Calculated properties

With PBEsol, we obtain for Au4CoS7Sn2 (space group C2) (remark: not the ground state) a largest atomic spin magnetic moment of 1.988 μ_B.

With PBEsol, we obtain for CoCu3 (space group P4/nmm) (remark: doubtful) a largest atomic spin magnetic moment of 1.480 μ_B.

With PBEsol, we obtain for AgNiPt4 (space group P4/mmm) (ferromagnetic (110) sheets with alternating magnetization) a largest atomic spin magnetic moment of 0.001 μ_B and a ΔE relative to the ferromagnetic (FM) start of 42.93 meV per Ni atom.

Calculations on Co4Si (space group I4/m) (up-up-down magnetic order) with LDA yield a largest atomic spin magnetic moment of 0.008 μ_B.

With HSEsol, we obtain for LiFeBr2I2 (space group C2) a largest atomic spin magnetic moment of 3.951 μ_B.

Calculations on MnBeSe2 (space group P-4m2) (spins parallel) with LDA yield a largest atomic spin magnetic moment of 4.157 μ_B.

Calculations on Cl6KNaPu (space group Cm) ((001) biaxial strain, ε∥ = +3%, ε⊥ = 0) with BEEF-vdW yield a largest atomic spin magnetic moment of 4.330 μ_B.

With LDA+U, we obtain for BrErS (space group Pmmn) a largest atomic spin magnetic moment of 2.942 μ_B.

With r2SCAN, we obtain for manganese(II) fluoride (space group P4/nbm) a largest atomic spin magnetic moment of 4.640 μ_B. Experiment gives MnF2 (rutile, P42/mnm) an ordered moment of 5 μB (for Mn).

Calculations on CeCoSb2 (space group P4/nmm) (collinear uudd ordering) with PBEsol yield a largest atomic spin magnetic moment of 0.793 μ_B, a ΔE with respect to the parallel-spin start of 61.67 meV per Co atom and a near-Fermi-level density of states (DOS, window half-width ≈ 0.4 eV) of 1.847 states/eV per atom.

Calculations on Cu2MnS3SeSi (space group Cm) with optPBE-vdW yield a largest atomic spin magnetic moment of 4.172 μ_B.

Calculations on nickel perrhenate (space group P-3) (parallel spins) with rev-vdW-DF2 yield a largest atomic spin magnetic moment of 1.577 μ_B.

Calculations on F6MgMn (space group Fm-3m) (up-down-up-down spin configuration) with r2SCAN yield a largest atomic spin magnetic moment of 2.401 μ_B and an E − E(FM start) of -2.208 meV per Mn atom.

Calculations on Ba3CoTa2O9 (space group P-3m1) with HSE06 yield a largest atomic spin magnetic moment of 2.738 μ_B.

Calculations on iron(III) fluoride (space group Pm-3m) (parallel spins) with HSE06 yield a largest atomic spin magnetic moment of 4.167 μ_B. As measured, FeF3 (pyrochlore, Fd-3m) has an ordered moment of 3.32 μB (for Fe, neutron diffraction).

With HSE06, we obtain for AlO3V (space group C2/m) (120° spiral magnetic order) a largest atomic spin magnetic moment of 1.799 μ_B.

Calculations on Ca3MnNiO6 (space group R-3c) with r2SCAN (remark: not the ground state) yield a largest atomic spin magnetic moment of 2.758 μ_B. In experiments on it, the ordered moment is 2.2 μB (for Mn, neutron powder diffraction).

With PBEsol, we obtain for layered lithium chromium oxide (-1.6% [0001] uniaxial strain) (remark: not the ground state) a largest atomic spin magnetic moment of 2.805 μ_B, an energy relative to the unstrained structure of 1.497 meV per atom and a uniaxial stress σ (positive in tension) of -3.058 GPa. As measured, unstrained LiCrO2 (R-3m) has an ordered moment of 2.68 μB (for Cr, neutron diffraction).

Calculations on BaCrNbO6Sr (space group F-43m) (moments aligned ferromagnetically) with PBEsol yield a largest atomic spin magnetic moment of 2.610 μ_B.

With r2SCAN, we obtain for FeIn2S4 (space group I-4) a largest atomic spin magnetic moment of 3.417 μ_B.

Calculations on BaIrPtO6 (space group P312) (+0.5% biaxial strain in the (0001) plane) with HSE06 yield a largest atomic spin magnetic moment of 1.466 μ_B, an energy relative to the unstrained structure of 0.480 meV per atom and a direction-averaged in-plane stress σip (positive for tension) of 1.163 GPa.

Calculations on a 2D sheet of NpO5S with SOGGA yield a largest atomic spin magnetic moment of 1.102 μ_B.

With PBEsol, we obtain for MnHfF6 (space group R-3) a largest atomic spin magnetic moment of 4.395 μ_B.

Calculations on Ni2GeO4 (space group Fd-3m) (-1.5% uniaxial strain along [110]) with vdW-DF2 yield a largest atomic spin magnetic moment of 1.570 μ_B, an energy relative to the unstrained structure of 1.569 meV per atom and a uniaxial stress σ (positive in tension) of -2.928 GPa. Experimentally, unstrained Ni2GeO4 (spinel, Fd-3m) has an ordered moment of 2.2 μB (for Ni, neutron diffraction).

With LDA, we obtain for F6NiRh (space group P-3) a largest atomic spin magnetic moment of 1.588 μ_B.

With r2SCAN, we obtain for monoclinic Co2Na2O6Te a largest atomic spin magnetic moment of 2.649 μ_B. In experiments on Co2Na2O6Te (C2/m), the ordered moment is 1.83 μB (for Co, 1.6 K, neutron powder diffraction).

Calculations on Cl2CrF4La (space group I4/mmm) (moments aligned ferromagnetically) with r2SCAN yield a largest atomic spin magnetic moment of 2.539 μ_B.

With r2SCAN, we obtain for MoO6TaTi (space group P-31c) (-1.5% [11-20] uniaxial strain) a largest atomic spin magnetic moment of 2.408 μ_B, an energy relative to the unstrained structure of 2.283 meV per atom and a uniaxial stress σ (positive in tension) of -4.115 GPa.

Calculations on CoSc2Sn (space group P4/mmm) with MGGAC (remark: doubtful) yield a largest atomic spin magnetic moment of 1.466 μ_B.

With mBJ, we obtain for nickel orthosilicate (space group Fd-3m) (pressurized to 20 GPa) a largest atomic spin magnetic moment of 1.759 μ_B. As measured, Ni2SiO4 (Pnma) at ambient pressure has an ordered moment of 2.08 μB (for Ni, 2 K, neutron powder diffraction).

Calculations on BaFeO6ScSr (space group F-43m) with HSE06 yield a largest atomic spin magnetic moment of 2.786 μ_B.

Calculations on BrCs2F6Fe (space group I4/mmm) (-1.2% [110] uniaxial strain) with rMS-RPBEl yield a largest atomic spin magnetic moment of 2.761 μ_B.